formula & symmetry & case & functional & remark & net moment [μB per atom] & observed \\
\hline
Co4 Cu1 & R-3m, No. 166 & - & HSE06 & - & 1.48 & - \\
C20H16Br4FeS8Se8 & P-1, No. 2 & +1% [010] uniaxial strain, lateral dimensions fixed & r2SCAN+D3(BJ) & - & 0.08 & - \\
Mn1 Ni6 Zn1 & P4/mmm, No. 123 & - & AM05+SOC & - & 0.68 & - \\
HfCo2Ga & Pm-3m & - & LDA & - & 0.00 & HfCo2Ga (Fm-3m): saturation moment per atom = 0.15 μB \\
ThCr2Si2-type NpCo2Si2 & - & - & OFR2 & not the ground state & 0.75 & - \\
Co3 Mo2 Ru1 & R-3m, No. 166 & - & TM & - & 0.73 & - \\
FePt4Zn & P4/mmm & - & PBEsol+SOC & - & 0.58 & - \\
Co1 Mn1 & P4/mmm, No. 123 & - & PBEsol & not the ground state; doubtful & 0.39 & - \\
Ag2 Mn1 S6 Sb2 & C2/m, No. 12 & - & LDA+SOC & - & 0.35 & - \\
S3 Se1 V1 W1 & P3m1, No. 156 & - & HSE06+D3(BJ) & - & 0.17 & - \\
Au1 Cu4 U1 & F-43m, No. 216 & - & r2SCAN & - & 0.38 & - \\
Ni5 Pt4 & I4/mmm, No. 139 & +1.6% (001) biaxial strain & r2SCAN & - & 0.62 & - \\